Crystal  Space group  System  Functional  Remark  Result  observed
BaRhAgAs2  I-4m2  +1.5% biaxial strain in the (001) plane  DFT-PBE  -  unit-cell parameter a 4.496 Å; lattice constant c 11.32 Å; calculated density 7.228 g/cm^3; ⟨d_NN⟩ 2.784 Å; distance from arsenic to the closest atom in its first coordination shell 2.598 Å; maximum distance from As to its first-shell neighbors 2.598 Å  -
Zn4Se3Te  Cm  -  DFT-PBE  -  distance from tellurium to the closest atom in its first coordination shell 2.619 Å; maximum distance from Te to its first-shell neighbors 2.652 Å  -
trigonal SrPbO3  P3m1, trigonal  -  SCAN  doubtful: it includes the strain energy of another functional's geometry  ΔH_f -1.75 eV per atom  SrPbO3 (Pnma): formation enthalpy -949.4 kJ/mol (powder, 298.15 K, isoperibol solution calorimetry in 6M HCl)
monoclinic ordered Mg0.5Zn0.5SnO3  Cm, monoclinic  -  DFT-PBE  -  calculated density 5.373 g/cm^3; ⟨d_NN⟩ 2.011 Å; unit-cell parameter a 11.32 Å; unit-cell parameter b 3.252 Å; lattice constant c 7.509 Å; interaxial angle β in the conventional cell 109.0 degrees  -